DFT results

Ge1 O3 Sn1 [R32, no. 155] / PBE (remark: without LO-TO splitting) / top zone-centre optical mode: 583 cm-1
Br1 I1 Sr1, isolated sheet / MACE-MPA-0 (machine-learned potential) (remark: without LO-TO splitting) / top zone-centre optical mode: 143 cm-1
Hf1 O8 Si2 Sn1 [I-4m2, no. 119], -2.4% biaxial strain in the (001) plane / PBE (remark: without LO-TO splitting) / top zone-centre optical mode: 1007 cm-1
PtPdSi4 [R-3m] / PET-OMat-S (machine-learned potential) (remark: without LO-TO splitting) / top zone-centre optical mode: 323 cm-1
Al2 La1 Lu1 O6 [P-3m1, no. 164] / PBE (remark: without LO-TO splitting) / top zone-centre optical mode: 848 cm-1
B2 ZrRu [Pm-3m], +2.4% biaxial strain in the (001) plane / PBE (remark: without LO-TO splitting) / top zone-centre optical mode: 170 cm-1
ordered AlSe<sub>0.5</sub>S<sub>0.5</sub>, isolated sheet, on the lattice of Ga2SeS / r²SCAN (remark: without LO-TO splitting) / top zone-centre optical mode: 477 cm-1
Al1 La1 P2 [P3m1, no. 156] / PET-OMAD-S (machine-learned potential) (remark: without LO-TO splitting) / top zone-centre optical mode: 402 cm-1
Ag1 Co1 O2 [R-3m, no. 166], +4.5% shear strain between [0001] and [11-20] / PET-OMat-S+D3(BJ) (machine-learned potential) (remark: without LO-TO splitting) / top zone-centre optical mode: 673 cm-1
WVF6Cl2 [Fm-3m] / PET-OMat-S (machine-learned potential) (remark: without LO-TO splitting) / top zone-centre optical mode: 722 cm-1
Al1 Ga3 N3 Sb1 [P3m1, no. 156] / MACE-MPA-0 (machine-learned potential) (remark: without LO-TO splitting) / top zone-centre optical mode: 641 cm-1
hexagonal CdSe, -0.8% biaxial strain in the (0001) plane / PW91 (remark: without LO-TO splitting) / top zone-centre optical mode: 184 cm-1
ordered Ge<sub>0.5</sub>Si<sub>0.5</sub>O<sub>2</sub> [P2<sub>1</sub>, no. 4], -1.5% biaxial strain in the (001) plane, other dimensions held / PBEsol (remark: without LO-TO splitting) / top zone-centre optical mode: 1129 cm-1
clausthalite (PbSe), +2% biaxial strain in the (001) plane / PET-MAD-S 1.6 (machine-learned potential) (remark: without LO-TO splitting) / top zone-centre optical mode: 47 cm-1; vs experiment: unstrained PbSe (rock-salt, Fm-3m): zone-centre TO phonon = 5.5 meV
Al7As6Sb [R3m] / PET-OMAD-S (machine-learned potential) (remark: without LO-TO splitting) / top zone-centre optical mode: 375 cm-1
ordered Ga<sub>0.5</sub>Al<sub>0.5</sub>P [P3m1, no. 156], -1.6% uniaxial strain along [0001] / PBE (remark: without LO-TO splitting) / top zone-centre optical mode: 430 cm-1
Br3 Cd2 Ge2 N3 [R3, no. 146] / SevenNet-0 (machine-learned potential) (remark: without LO-TO splitting) / top zone-centre optical mode: 646 cm-1
Mg1 O6 Sn2 Zn1 [R3, no. 146] / SevenNet-l3i5 (machine-learned potential) (remark: without LO-TO splitting) / top zone-centre optical mode: 597 cm-1
ordered Ge<sub>0.5</sub>Si<sub>4.5</sub>C [Cm, no. 8] / PET-OMAD-S (machine-learned potential) (remark: without LO-TO splitting) / top zone-centre optical mode: 731 cm-1
Al1 N3 Sc1 Y1 [P3m1, no. 156], -1.2% uniaxial strain along [1-100] / PET-OMAD-S (machine-learned potential) (remark: without LO-TO splitting) / top zone-centre optical mode: 678 cm-1
S2 W1, isolated sheet, +3.2% uniaxial strain in its plane, at right angles to a shortest lattice vector, other dimensions held / PET-OMat-S (machine-learned potential) (remark: without LO-TO splitting) / top zone-centre optical mode: 419 cm-1
Cd5 S2 Se2 Te1 [I-4m2, no. 119] / PBE (remark: without LO-TO splitting) / top zone-centre optical mode: 253 cm-1
TiNiSi4 [R-3m] / PET-OMat-S (machine-learned potential) (remark: without LO-TO splitting) / top zone-centre optical mode: 391 cm-1
Bi1 K2 Nb1 O6 [Fm-3m, no. 225] / PBE (remark: without LO-TO splitting) / top zone-centre optical mode: 710 cm-1
B2 N1 P1 [R3m, no. 160], +1.5% biaxial strain in the (0001) plane / optB88-vdW (remark: without LO-TO splitting) / top zone-centre optical mode: 953 cm-1
Ag1 Au1 In8 [C222, no. 21] / PBEsol (remark: without LO-TO splitting) / top zone-centre optical mode: 153 cm-1
In7 P3 Sb4 [Imm2, no. 44] / MACE-MPA-0 (machine-learned potential) (remark: without LO-TO splitting) / top zone-centre optical mode: 289 cm-1
wurtzite AlP, +2% uniaxial strain along [1-100], other dimensions held / PBEsol (remark: without LO-TO splitting) / top zone-centre optical mode: 422 cm-1
t-HfO<sub>2</sub> / LDA (remark: without LO-TO splitting) / top zone-centre optical mode: 686 cm-1; vs experiment: HfO2 (P21/c): highest zone-centre phonon = 773 cm⁻¹ (Raman scattering)
C2 Cr1 Ta1 [P4/mmm, no. 123] / MACE-MPA-0 (machine-learned potential) (remark: without LO-TO splitting) / top zone-centre optical mode: 507 cm-1
Al1 As1 In2 P2 [P3m1, no. 156] / r²SCAN (remark: without LO-TO splitting) / top zone-centre optical mode: 382 cm-1
Al4As3Sb [Pmm2] / LDA (remark: without LO-TO splitting) / top zone-centre optical mode: 380 cm-1